Calculated properties

r2SCANh predicts that Mg2Si2As3P [C2] has a net magnetization of 0.00 Bohr magnetons per atom.
r2SCAN predicts that the (321) surface of WGa4 [Im-3m] has a surface energy γ of 1.58 J/m2.
r2SCAN gives tetragonal strontium chromium ruthenium oxide Sr₂CrRuO₈ [I-4m2] an average surface energy of the equilibrium crystal shape of 0.40 J/m2, a percentage of total facet area from the dominant form in the equilibrium morphology of 69 %, a particle flatness (Wulff model) of 1, an elongation of the equilibrium crystal shape of 1.85, a Wulff shape sphericity Ψ of 0.83 and a formation energy of a 5 nm nanoparticle of -2.103 eV/atom.
Experiment gives Cu2GeS3 (Cc) a band gap of 1.65 eV (powder, 295 K, quantum-efficiency edge). HSE06 gives Cu<sub>2</sub>GeS<sub>3</sub> [Imm2, orthorhombic] a calculated band gap of 0.75 eV.
r2SCAN predicts that BaZnAl<sub>4</sub>Si<sub>2</sub> [P4/mmm, tetragonal] has a net magnetization of 0.00 Bohr magnetons per atom.
r2SCAN gives the (012) surface of Y<sub>2</sub>AlGe [P2<sub>1</sub>/m, monoclinic] a workfunction of 3.70 eV.
r2SCAN predicts that Pr<sub>2</sub>Si<sub>2</sub>S<sub>7</sub> [P-1, triclinic] (remark: 4f moments left out) has a net magnetization of 0.00 Bohr magnetons per atom.
r2SCAN predicts that the (021) surface of ScTiO3 [Pnma] has a surface energy γ of 1.40 J/m2.
a search for hops corrected in HSE06 (with a learned potential, which alone relaxed some or all structures) gives triclinic WO<sub>3</sub> [P-1, triclinic] (ion: Cu, by: interstitial, directions: 1) a HSE06 migration barrier of interstitial Cu along the lowest-energy path of 0.65 eV.
r2SCAN gives the (10-13) surface of Cr<sub>3</sub>N<sub>4</sub> [P-6m2, hexagonal] a surface energy γ of 1.89 J/m2.
r2SCAN gives SiC<sub>3</sub> [I-42d, tetragonal] an E<sub>b</sub> (hydrogenic donor) of 73.3 meV, an effective donor Bohr radius a<sub>D</sub> of 11.6 Å and a static dielectric constant for point-charge screening of 8.4.
In experiments on SrZnO2 (Pnma), the volume is 13.90 Å³/atom (diffraction). HSE06 gives SrZnO<sub>2</sub> [I-42d, tetragonal] a V/N of 14.5 Å³/atom.